PET-MAD-S 1.6 (machine-learned potential) run on rhombohedral SnSi6Ge7 (space group R3m), uniaxial strain ε = +2% along [0001] finished: mean atomic volume = 22.6 Å³/atom
GGA-PBE run on rhombohedral CoNiSi4 (space group R-3m), under uniaxial strain of +4.5% in the [0001] direction, other dimensions fixed finished: near-Fermi-level density of states (DOS, window half-width ≈ 0.2 eV) = 0.212 states/eV per atom, σ_uniaxial (tensile > 0) = 10.69 GPa
GGA-PBEsol run on trigonal Mg2SnS3 (space group P-3m1) finished: elastic-constant Debye temperature TD = 401.3 K
GW (G₀W₀@PBE) run on wurtzite beryllium telluride (space group P6_3mc) finished: computed energy band gap = 3.06 eV; vs observed: BeTe (F-43m): band gap 2.8 eV (indirect)
DFT-LDA run on orthorhombic MnIr2Au (space group Pmm2), constrained to the MnCo2Au lattice finished: net spin moment = 0.81 Bohr magnetons per atom
GGA-PBE run on rhombohedral ordered Mg0.5Zn0.5Si0.5Ge0.5O3 (space group R3), uniaxial strain ε = -0.5% along [0001] finished: effective mass of electrons = 0.33 m_e
r2SCAN meta-GGA run on orthorhombic ordered Cd0.1Zn0.9 (space group Amm2), ε_biax = +0.75% in the (001) plane finished: mean atomic volume = 15.1 Å³/atom
PBE+rVV10L run on Cr3Ge (space group Pm-3m) finished: near-Fermi-level density of states (DOS, window half-width ≈ 0.2 eV) = 1.403 states/eV per atom, average Fermi velocity = 2.331 10⁵ m/s
DFT-LDA run on NbMoS2Se2 (space group Pm) finished: near-Fermi-level density of states (DOS, window half-width ≈ 0.2 eV) = 0.581 states/eV per atom
DFT-LDA run on orthorhombic TiMo3N2 (space group Imm2), ε_biax = +2% in the (001) plane finished: mean atomic volume = 11.8 Å³/atom
HSE06 hybrid DFT run on AlN (space group F-43m), +2% biaxial strain in the (111) plane, other dimensions held finished: computed energy band gap = 4.44 eV; vs observed: unstrained AlN (zincblende, F-43m): band gap 5.34 eV
GGA-PBE run on InAlSb2 (space group R3m), at 1 GPa finished: unit cell dimension a = 4.511 Å, length of lattice vector c = 22.11 Å, mass per unit volume = 4.924 g/cc, mean distance to the closest neighbouring atom = 2.720 Å, minimum first-shell coordination distance d_min of Al = 2.673 Å, first-shell Al bond distance (max.) = 2.730 Å
PET-OMat-S (machine-learned potential) run on tetragonal Hf4CAs4 (space group I4/mmm) finished: bulk modulus = 85 GPa
PBE+D3(BJ) run on CdI2-type magnesium iodide finished: low-frequency dielectric constant = 7.5
GGA-PBE run on orthorhombic CaMgAsI (space group Pmm2) finished: elastic-constant Debye temperature TD = 125.2 K
GGA-PBEsol run on orthorhombic TiSi (titanium monosilicide) (space group Cmmm), ε_biax = +0.5% in the (010) plane finished: min. optical phonon freq. at Γ (imag. as negative) = 151.5 cm^-1
PET-OMat-S (machine-learned potential) run on rhombohedral ordered PbS0.5Se0.5 (space group R-3m) finished: elastic-constant Debye temperature TD = 193.7 K
GGA-PBEsol run on Cd2SbBr (space group P3m1) finished: mean atomic volume = 34.1 Å³/atom
GGA-PBE run on tetragonal EuSi2 (europium disilicide) (space group I4_1/amd) (remark: doubtful) finished: near-Fermi-level density of states (DOS, window half-width ≈ 0.2 eV) = 0.620 states/eV per atom, spin polarization near EF = 55.19 %
WC run on cubic perovskite barium titanium oxide, [001], [110] shear strain component = +5.4% finished: strain-induced change in total energy = 14.62 meV/atom, σ_shear = 6.875 GPa
PBE+rVV10L run on tetragonal ordered Sr0.5Ca0.5TaO3 (space group I-42m) finished: computed energy band gap = 0.00 eV
GGA-PBE run on rhombohedral Al6C3As2 (space group R-3m) finished: mass per unit volume = 3.436 g/cc, mean distance to the closest neighbouring atom = 2.131 Å, unit cell dimension a = 3.549 Å, length of lattice vector c = 46.23 Å, average of the 4 shortest interatomic distances from the As site = 2.389 Å
PET-MAD-S 1.6+D3(BJ) (machine-learned potential) run on trigonal ordered GaTe0.25Se0.25S0.5 (space group P3m1) finished: stiffness matrix element C44 = 10.38 GPa
GGA-PBE run on orthorhombic Ta2O5 (tantalum(V) oxide) (space group Pmm2), [001], [100] shear strain component = +2.25% finished: effective mass of electrons = 0.58 m_e
PET-MAD-S 1.6 (machine-learned potential) run on orthorhombic Ga3NPAs (space group Imm2) finished: G_VRH = 57.80 GPa, isotropic Young's modulus in the Voigt–Reuss–Hill (VRH) scheme = 144.8 GPa, isotropic Poisson ratio (VRH) = 0.252, empirical Vickers hardness estimate = 8.727 GPa, polycrystalline longitudinal elastic wave velocity vl = 5.816 km s⁻¹, speed of sound (shear waves, polycrystal) = 3.347 km s⁻¹
DFT-LDA run on hexagonal TiMoN2 (space group P-6m2), uniaxial strain ε = +0.5% along [0001] finished: near-Fermi-level density of states (DOS, window half-width ≈ 0.2 eV) = 0.460 states/eV per atom
GGA-PBEsol run on Hf2GeSiO8 (space group Pm), +1.5% shear strain between [001] and [010] finished: mean distance to the closest neighbouring atom = 1.897 Å, minimum first-shell coordination distance d_min of Ge = 1.885 Å, first-shell Ge bond distance (max.) = 1.979 Å
GGA-PBE run on trigonal Ba3ZrRu2O9 (space group P-3m1) finished: E_form = -2.29 eV per atom
GGA-PBE run on trigonal ordered In0.5Ga0.5P (space group P3m1), [11-20], [1-100] shear strain component = +4.5% (remark: without LO-TO splitting) finished: maximum zone-center phonon frequency (no LO-TO splitting) = 339 cm^-1; vs observed: unstrained In0.5Ga0.5P (alloy, F-43m): highest zone-centre phonon 372 cm⁻¹ (infrared transmission)
WC run on tetragonal ordered Hf0.2Ti0.8N (space group I4/m), ε_biax = -3% in the (100) plane finished: near-Fermi-level density of states (DOS, window half-width ≈ 0.2 eV) = 0.417 states/eV per atom
GGA-PBEsol run on rhombohedral LaAl2BiO6 (space group R32) finished: mass per unit volume = 7.681 g/cc, mean distance to the closest neighbouring atom = 2.007 Å, unit cell dimension a = 5.356 Å, length of lattice vector c = 13.00 Å, average of the 6 shortest interatomic distances from the Al site = 1.906 Å
GGA-PBE run on monoclinic ordered Ge0.25Si0.75 (space group P2/m), uniaxial strain ε = -1% along [100] finished: strain-induced change in total energy = 1.248 meV/atom, σ_uniaxial (tensile > 0) = -1.868 GPa